At the PET-OMAD-S (machine-learned potential) level, eta2-AlCu (C2/m, #12) (+2% biaxial strain parallel to (001)) shows a volume of 14.0 Å³ per atom. As measured, unstrained AlCu (C2/m) has a volume of 14.03 Å³/atom (diffraction).

At the PBEsol level, delafossite YCuO2 (R-3m, #166) (uniaxial strain ∥ [0001]: +1%) shows a volume of 15.1 Å³ per atom.

According to PBE, Tm2Cr4Ru13 (R3m, #160) has a volume of 15.1 Å³ per atom.

At the LDA level, NaHgHBr2 (Pmmm, #47) (at 5 GPa) shows a volume of 19.2 Å³ per atom.

According to PBE+D3(BJ), BiNbSe4 (P-6m2, #187) (-3.6% biaxial strain parallel to (0001)) has a volume of 22.9 Å³ per atom.

At the MACE-MPA-0 (machine-learned potential) level, HfTa2CN2 (P-3m1, #164) shows a volume of 11.2 Å³ per atom.

According to LDA, indium monotelluride (P-6m2, #187) has a volume of 33.7 Å³ per atom. Experiment gives InTe (Fm-3m) a volume of 29.22 Å³/atom (diffraction).

At the MACE-MPA-0 (machine-learned potential) level, scandium pyrogermanate (Fd-3m, #227) (+1.6% biaxial strain parallel to (111)) shows a volume of 10.6 Å³ per atom.

At the PBE+U level, manganotapiolite (manganese tantalate) shows a volume of 12.2 Å³ per atom. Measurements on MnTa2O6 (Pbcn) find a volume of 11.71 Å³/atom (diffraction).

At the PET-OMAD-S (machine-learned potential) level, SnSi2O6 (C2, #5) (uniaxial strain ∥ [100]: -1%) shows a volume of 14.1 Å³ per atom.

According to PET-OMat-S (machine-learned potential), niobium nitride (P-62m, #189) has a volume of 11.8 Å³ per atom. In experiments on NbN (Fm-3m), the volume is 10.57 Å³/atom (diffraction).

At the PBEsol level, TiZr2O6 (P-3m1, #164) shows a volume of 10.2 Å³ per atom.